Calculated properties

tetragonal Ga2TiZr2(101) slab (P4/mbm), thickness t = 5.0 Å
functional: HSE06
remark: doubtful: it includes the strain energy of another functional's geometry
γ_surf: 2.08 J/m²

rhombohedral Hg2Cd2STe3 (R3m)
functional: PBEsol
frequency of the lowest Γ-point optical mode (negative values denote imaginary frequencies): 18.03 cm⁻¹

monoclinic PtSnS2Te2 (Pm), Se_Te defect (next to 1 Pt and 2 Sn), dopant: Se, 12.5%
functional: HSE06+D3
computed largest eigenvalue gap in the neighborhood of the Fermi level: 0.778 eV
computed energy of the lowest unoccupied state relative to the highest occupied state: 0.778 eV

trigonal CuPt3Sc3Ge2 (P31m), Y_Sc defect, 1/9 substitution
functional: HSE06
substitution energy: 0.03 eV

monoclinic FeSnMgF6 (C2)
functional: r²SCAN
E_form: -2.80 eV/atom

MgRuCoGe (F-43m), neutral Mg vacancy, 32-atom cell
functional: PBEsol
near-Fermi-level density of states (DOS, window half-width ≈ 0.4 eV): 0.893 states/eV per atom

hexagonal InRhLa(10-10) slab (P-62m), thickness t = 19.6 Å
functional: HSE06
E_vac − EF: 2.81 eV

cubic AlCu12Ge3 (Im-3m)
functional: WC
near-Fermi-level density of states (DOS, window half-width ≈ 0.4 eV): 0.314 states/eV per atom

rhombohedral Au2Ti2C(10-11) slab (R-3m), thickness t = 10.5 Å
functional: r2SCAN+SOC
near-Fermi-level density of states (DOS, window half-width ≈ 0.2 eV): 0.524 states/eV per atom

monoclinic Bi5Sb3S12 (Pm)
functional: r2SCAN+D3(BJ)
hole effective mass (harmonic mean over directions): 2.367 m₀
ΔE_mix vs. Pnma Sb2S3 and Pnma Bi2S3: 5.025 meV/atom

hexagonal Ga4Pt6Sr (P-6m2), C_i (q = 0) defect, periodic cell with 33 atoms
functional: rev-vdW-DF2
near-Fermi-level density of states (DOS, window half-width ≈ 0.4 eV): 0.377 states/eV per atom

tetragonal Mg4KSb3 (P4/mmm), V_Sb (q = 0) defect (8-fold site), 32-atom host supercell, chemical potentials taken from the elemental phases
functional: HSE06
remark: doubtful: it includes the strain energy of another functional's geometry
energy of formation: 3.40 eV

orthorhombic SnNbTi2 (Ama2)
functional: N12
near-Fermi-level density of states (DOS, window half-width ≈ 0.2 eV): 1.626 states/eV per atom

Sc4TaPN4 (Immm)
functional: vdW-DF2
near-Fermi-level density of states (DOS, window half-width ≈ 0.4 eV): 0.238 states/eV per atom
ΔE_mix vs. Immm Sc4TaN5 and Immm Sc4TaP5: 167.1 meV/atom

tetragonal Cr4Cd2SrBaO16 (P-4m2)
functional: LDA+U
remark: doubtful: it includes the strain energy of another functional's geometry
ΔE_mix vs. I-4m2 SrCdCr2O8 and I-4m2 BaCdCr2O8: 3.742 meV/atom

monoclinic OsSbTe (P21/c), Ir_Os defect, 1/16 substitution
functional: r2SCAN+rVV10
computed largest eigenvalue gap in the neighborhood of the Fermi level: 0.613 eV
computed energy of the lowest unoccupied state relative to the highest occupied state: 0.000 eV

monoclinic MgSbSe2I(010) slab (C2/m), thickness t = 6.1 Å
functional: PBEsol
EA: 4.49 eV

trigonal Al3Pt2 (P-3m1), Si_Pt defect, 1/18 substitution
functional: r2SCAN+rVV10
near-Fermi-level density of states (DOS, window half-width ≈ 0.4 eV): 0.161 states/eV per atom

W2C (P-31m), Br substituting for C (site 1 of 2), 1 in 9
functional: r²SCAN
near-Fermi-level density of states (DOS, window half-width ≈ 0.4 eV): 0.507 states/eV per atom

Mg2RhNiSb2 (C2/c), Bi substituting for Sb, 1 in 8
functional: r2SCAN+SOC
near-Fermi-level density of states (DOS, window half-width ≈ 0.4 eV): 0.547 states/eV per atom

tetragonal MoTa4C4(100) slab (I4/m), thickness t = 13.8 Å
functional: PBEsol
E_vac − EF: 3.74 eV

tetragonal AlRh2Mg2 (P4/mbm)
functional: SevenNet-l3i5 (machine-learned potential)
frequency of the lowest Γ-point optical mode (negative values denote imaginary frequencies): 84.49 cm⁻¹

monoclinic Mo2S2SeTe (C2/m), nanosheet, 3L
functional: r2SCAN+D3(BJ)
computed direct band gap: 1.418 eV

Zr2TiPdTe8, sheet
functional: OFR2
EA: 4.68 eV

Ta3MoS7Se (R3m), neutral N interstitial, 36-atom cell, from the pure elements
functional: LDA
remark: doubtful: it includes the strain energy of another functional's geometry
energy of formation: 0.40 eV

Rb4Hg2O (C2/m), (010) surface, 10.6 Å film
functional: LDA
remark: doubtful: it includes the strain energy of another functional's geometry
γ_surf: 0.25 J/m²

MnAgIn2Se2S2 (Fmm2)
functional: v2-sregTM
near-Fermi-level density of states (DOS, window half-width ≈ 0.4 eV): 0.300 states/eV per atom
spin polarisation near the Fermi level: -46.15 %
largest local spin magnetic moment μ_spin: 4.019 Bohr magnetons

FeAl (Pm-3m), Sb substituting for Al, 1 in 16
functional: PBEsol+SOC
near-Fermi-level density of states (DOS, window half-width ≈ 0.4 eV): 1.130 states/eV per atom
total magnetic moment per cell: 8.521 Bohr magnetons
largest local spin magnetic moment μ_spin: 0.731 Bohr magnetons
maximum absolute m_orb over all atomic sites: 0.042 Bohr magnetons

Co3Pt2Ni4 (C2/m), (100) surface, 11.4 Å film
functional: SevenNet-l3i5 (machine-learned potential)
γ_surf: 2.67 J/m²

inverse perovskite SnCa3O
functional: SevenNet-l3i5 (machine-learned potential)
volume per atom: 22.8 Å³/atom
experiment: volume = 22.59 Å³/atom (diffraction)

hexagonal Al6Au3Sr2(10-10) slab (P-62m), thickness t = 20.6 Å
functional: r²SCAN
γ_surf: 1.04 J/m²

orthorhombic Au5Ta(010) slab (Amm2), thickness t = 8.4 Å
functional: HSE06
computed bandgap: 0.00 eV